Simulation summary

calcite-type gallium orthoborate, ε_biax = -1.5% in the (0001) plane by GGA-PBE -> unit-cell parameter a 4.563 Å, c lattice constant 14.60 Å, ρ 4.866 g/cm³, mean distance to the closest neighbouring atom 1.505 Å, shortest B nearest-neighbour distance 1.380 Å, distance from boron to the furthest atom in its first coordination sphere 1.380 Å; vs experiment: unstrained GaBO3 (R-3c): a = 4.566, c = 14.176 Å (single crystal, 100 K, single-crystal X-ray diffraction)
Ca2Ti2MnO8 in C2/m, ε_biax = +1% in the (001) plane by GGA-PBEsol -> net magnetization 0.23 μB per atom